Within AM05, Ba₂MnNbO₆ (Fm3̄m, cubic) (FM state) is found to have a magnetic moment of 0.39 μB/atom.
CrCu3 (I4/mmm) was studied in hybrid DFT (HSE06), where its magnetic moment equals 0.00 μB/atom.
Within DFT (PBEsol), CoPt₂Cu₂ (P3̄m1, trigonal) (+2.4% strain applied along the [0001] axis) (remark: doubtful) is found to have a spin-orbit-induced magnetic anisotropy energy (positive for an easy axis) of 0.000 meV atom⁻¹ and a magnetocrystalline anisotropy constant K (K > 0 for an easy axis) of -0.001 MJ/m³.
Within GW (G0W0@HSE06), Ag₂Al₂S₃Te (C2, monoclinic) (-0.8% strain applied along the [001] axis) is found to have a calculated bandgap of 3.03 eV.
BaCa2Pb (Cmcm) was studied in DFT (PBEsol), where its B_0 equals 22 GPa.
Within DFT (PBEsol), InSn3 (I-42d) (remark: without LO-TO splitting) is found to have a highest-frequency Γ mode without LO–TO splitting of 145 cm-1.
Within DFT (PBEsol), BaTaIrO6 (P312) is found to have a B_0 of 96 GPa.
Co₅PdAl₆ (Cmmm, orthorhombic) (+1.5% strain applied along the [010] axis) was studied in MS-B86bl, where its D(E) averaged from about 0.4 eV below to about 0.4 eV above E_F equals 0.375 states/eV per atom, its spin polarization P close to the Fermi level equals 49.83 % and its maximum local spin moment equals 0.634 μB.
NaFeBi₂O₆ (R3, rhombohedral) was studied in DFT (r2SCAN), where its cell volume per atom equals 13.5 Å^3/atom.
Within DFT (PBEsol), Fe₂CoPt₃ (Cmmm, orthorhombic) (P = 5 GPa) is found to have a D(E) averaged from about 0.4 eV below to about 0.4 eV above E_F of 0.926 states/eV per atom, a spin polarization P close to the Fermi level of -41.15 % and a maximum local spin moment of 2.920 μB.
MoPt₃ (Pmmn, orthorhombic) was studied in PBEsol+DMFT, where its largest screened d-shell local moment in the paramagnetic phase equals 0.191 μB, its largest unscreened (instantaneous) d-shell local moment equals 1.799 μB and its quasiparticle mass enhancement equals 1.079.
Within PET-MAD-S 1.6 (machine-learned potential), In₄AlP₃Sb₂ (Imm2, orthorhombic) is found to have a cell volume per atom of 28.0 Å^3/atom.
ZrMoNi₂Ge₄ (P4mm, tetragonal) was studied in SevenNet-l3i5 (machine-learned potential) (remark: doubtful: it relaxed to a cell whose proportions differ from the given one's by over 8%), where its cell volume per atom equals 15.3 Å^3/atom.
GdLa3O (P4/mmm) was studied in DFT (r2SCAN), where its D(E) averaged from about 0.4 eV below to about 0.4 eV above E_F equals 0.884 states/eV per atom, its G_Hill equals 27.02 GPa, its isotropic Young's modulus in the Voigt–Reuss–Hill (VRH) scheme equals 68.18 GPa, its elastic stiffness c11 equals 68.40 GPa, its elastic stiffness c12 equals 36.57 GPa and its elastic stiffness c13 equals 35.81 GPa.
CS₂ (P4₂/mnm, tetragonal) (P = 4 GPa) was studied in HISS, where its calculated bandgap equals 3.21 eV.
Within LAK, Pt3Ir2CuAl6 (Cmmm) is found to have a D(E) averaged from about 0.4 eV below to about 0.4 eV above E_F of 0.236 states/eV per atom.
In the lab, RbMnSb (P4/nmm) shows a volume of 31.60 Å³/atom (diffraction). Within rMS-RPBEl, RbMnSb (P4/nmm, tetragonal) (remark: not the ground state) is found to have a cell volume per atom of 35.0 Å^3/atom.
In the lab, CH8AsN3O4 (P21/c) shows a = 6.157, b = 13.705, c = 7.721 Å (single crystal, 295 K, single-crystal X-ray diffraction, on the paper's own axes). Within HSE06+D3, CH₈AsN₃O₄ (P2₁/c, monoclinic) (P = 8 GPa) is found to have an a-axis lattice constant of 5.318 angstrom, a b lattice parameter of 12.10 angstrom, a unit-cell parameter c of 7.834 angstrom, a density of 2.648 g/cm^3, an average nearest-neighbor distance of 1.124 angstrom and a shortest N–neighbor distance in the first coordination shell of 1.006 angstrom.
TaAg5 (P-62m) was studied in revTPSS (remark: doubtful: it includes the strain energy of another functional's geometry), where its E_form equals 0.26 eV/atom.
Experimentally, unstrained HfO2 (P21/c) has a volume of 11.53 Å³/atom (diffraction). HfO₂ (Pbcn, orthorhombic) (+0.75% strain applied along the [001] axis) was studied in hybrid DFT (HSE06), where its cell volume per atom equals 12.1 Å^3/atom.
Within MACE-MPA-0 (machine-learned potential), Fe₄CoSn₄ (I4/m, tetragonal) is found to have an E_form of 0.10 eV/atom.
RuCoAg₂Al₆ (P3m1, trigonal) ((101̄0)-plane biaxial strain: -3.6%) was studied in OFR2, where its calculated bandgap equals 0.00 eV.
Within DFT (r2SCAN), ZrSeS (P-4m2) is found to have an E_form of -1.68 eV/atom.
Within rev-vdW-DF2, SnPt₂S₂Se₄ (P3m1, trigonal) is found to have an E_form of -0.40 eV/atom.
Ba₄TiRuO₈ (Cmmm, orthorhombic) (-1.5% strain applied along the [010] axis) was studied in hybrid DFT (HSE06), where its maximum local spin moment equals 1.474 μB.
Within PET-OMat-S (machine-learned potential), Ag₃AuSb₄Te₄ (P1̄, triclinic) (P1̄-type order, 50% pairs of dissimilar atoms) is found to have a polycrystalline shear wave velocity of 1.358 km s⁻¹ and a Debye temperature from elastic constants of 146.4 K.
Within DFT (PBEsol), Ti₅VAg₈ (Cmmm, orthorhombic) ((001)-plane biaxial strain: -1.2%) (remark: not the ground state) is found to have a D(E) averaged from about 0.4 eV below to about 0.4 eV above E_F of 0.713 states/eV per atom, a spin polarization P close to the Fermi level of 14.72 %, a maximum local spin moment of 1.873 μB, an E_strain of 4.203 meV atom⁻¹ and a mean in-plane normal stress in the tension-positive convention of -3.564 GPa.
When unstrained GdH3 (Na3As type, P63/mmc) is measured, a = 3.75, c = 6.69 Å. When unstrained GdH3 (P-3c1) is measured, the density is 6.57 g/cm³. GdH₃ (P6₃/mmc, hexagonal) ((0001)-plane biaxial strain: -2%) was studied in DFT (PBEsol), where its a-axis lattice constant equals 3.607 angstrom, its unit-cell parameter c equals 6.609 angstrom, its density equals 7.150 g/cm^3, its average nearest-neighbor distance equals 2.067 angstrom, its shortest H–neighbor distance in the first coordination shell equals 2.051 angstrom and its maximum distance from H to its first-shell neighbors equals 2.431 angstrom.
Within DFT (LDA), monoclinic ZrO₂ (+1.5% shear deformation between [010] and [100]) is found to have a m_e* of 1.60 m_e.
Within rigid-ion Morse (force field), Ca2ZrTiO6 (P4/mmm) is found to have a cell volume per atom of 12.8 Å^3/atom.
Pt₃Se₂ (R32, rhombohedral) was studied in optB86b-vdW, where its E_form equals -0.03 eV/atom.
Ni₂AgAl₅ (Imm2, orthorhombic) was studied in BEEF-vdW, where its cell volume per atom equals 14.5 Å^3/atom.